We ran DFT-PBE on Ag₂AuSn in Pm and found that its D_calc is 11.34 g/cc, its average nearest-neighbor distance is 2.962 angstrom, its lattice constant a is 5.267 angstrom, its unit-cell edge length b is 4.904 angstrom, its unit-cell edge length c is 6.026 angstrom and its angle between the a and c axes of the conventional cell is 90.11 °. When α-quartz SiO₂ (under biaxial strain of +3% in the (0001) plane) is calculated with DFT-PBE (remark: without LO-TO splitting), the highest phonon wavenumber at q = 0 (without LO–TO splitting) is 1145 cm-1. When unstrained SiO2 (P3221) is measured, the highest zone-centre phonon is 1157 cm⁻¹ (1.5 K, infrared reflectivity fit). We ran DFT (LDA) on In₂SeS in P-3m1 (under biaxial strain of -3% in the (0001) plane) and found that its calculated minimum direct band gap is 0.840 eV. We ran DFT-PBEsol on YGa₂ in P6/mmm and found that its mean atomic volume is 20 Å³ per atom. Experimentally, it has a volume of 21.05 Å³/atom (diffraction). We ran DFT (LDA) on β′-TiNi₂Al and found that its incompressibility is 194 GPa. When ZnGeN2 in P-6m2 is calculated with PET-OMAD-S (machine-learned potential), the lowest q = 0 optical phonon frequency ν_opt (minus sign if imaginary) is -244.6 cm-1. We ran DFT (LDA) on CSi₃O₈ in C2/m (remark: doubtful) and found that its effective mass of electrons is 2.54 m_e. We ran SCAN on perovskite KTaO₃ (under biaxial strain of -3.6% in the (001) plane) (remark: doubtful) and found that its harmonic average of the effective mass of holes over crystal directions is 1.416 m_e. When RbLaNiO₃ in Imm2 (under 2 GPa pressure) is calculated with DFT-PBEsol, the mean atomic volume is 14 Å³ per atom. When PbSn₂C₃ in P3m1 ([0001] axis strained uniaxially by -2%) is calculated with SevenNet-0 (machine-learned potential), the elastic strain energy is 4.286 meV per atom and the uniaxial stress (tension positive) is -4.082 GPa. When ScInN₂ in C2/m (under biaxial strain of -0.5% in the (001) plane) is calculated with DFT (LDA) (remark: doubtful), the harmonic average of the effective mass of holes over crystal directions is 0.557 m_e. We ran rev-vdW-DF2 on Ge₂SSe in Pmn2₁ and found that its incompressibility is 29 GPa.